Calculated properties

At the PET-OMat-S (machine-learned potential) level, Sr₃Zn₃BiAs₂H₃ [R3] (at 10 GPa) shows a volume of 17 Å³ per atom.
According to r2SCAN, Zn₂Ge₂Bi₃As [C2] (on the lattice of Zn2Sn2Bi3As) has a density of states within about 0.2 eV of the Fermi level of 0.067 states/eV per atom.
According to PBEsol, MnFeAl2 [P4/mmm] (+2% biaxial strain in the (100) plane) has a calculated band gap of 0.0 eV.
According to MACE-MPA-0 (machine-learned potential), LaRh2Pt3 [Cmmm] (remark: without LO-TO splitting) has a highest zone-center phonon frequency of 212 cm⁻¹.
At the r2SCAN level, GeMg4SeTe4 [I4/mmm] (at 4 GPa) shows a volume of 24 Å³ per atom.
As measured, TiS2 (C2/m) has a volume of 39.12 Å³/atom (diffraction). At the WC level, c-TiS₂ shows a volume of 19 Å³ per atom.
At the MACE-MPA-0+D3(BJ) (machine-learned potential) level, SiGe₃S₈ [I4̄2m] shows a formation energy of -0.5 eV per atom.
Experiment gives unstrained ZnS (4H, P63mc) a band gap of 3.85 eV. According to DD-r2SCANH, 4H-ZnS [P6₃mc] (-0.5% uniaxial strain along [0001]) (remark: doubtful: the result may owe much to the strain of another method's geometry) has a calculated smallest direct gap of 3.768 eV.
At the PBEsol level, ZrTiSi₂O₈ [C222] shows a volume of 11 Å³ per atom.
According to PBEsol, corundum-type V2O3 [R-3c] (+0.8% uniaxial strain along [0001]) (remark: doubtful) has an energy relative to the unstrained cell of 0.510 meV/atom and a uniaxial stress, positive in tension of 2.207 GPa.
At the PBEsol level, PdTe2 [Pnnm] (remark: without LO-TO splitting) shows a highest zone-center phonon frequency of 161 cm⁻¹.
According to HSE06, Zr₄CuZn [P4/mmm] (on the lattice of Ti4CuZn) has a lowest optical phonon at the zone centre (negative if imaginary) of 100.5 cm⁻¹.
According to PBEsol, NaAsF₆ [R3̄] has an elastic constant C33 of 25.74 GPa, an elastic constant C44 of 15.57 GPa, a Poisson's ratio (Hill average) of 0.151, a longitudinal speed of sound in a polycrystal of 2.566 km/s, a transverse speed of sound in a polycrystal of 1.645 km/s and an elastic Debye temperature of 221.9 K.
According to PBEsol, Sc₄Pt₃ [R3̄m] has a bulk modulus of 122 GPa.
At the r2SCAN level, Mg₂Cu [P6₃/mmc] (on the lattice of Mg2Pd) shows a resistivity times mean free path, ρλ (along c) of 11.30 10⁻¹⁶ Ω m².
According to r2SCAN, Ti6BAs2 [P-62m] has a density of 5.591 g/cm³, a mean distance to the nearest neighbour of 2.502 Å, a lattice constant a of 6.691 Å, a lattice constant c of 3.430 Å and a mean distance from the As site to its 9 nearest neighbours of 2.657 Å.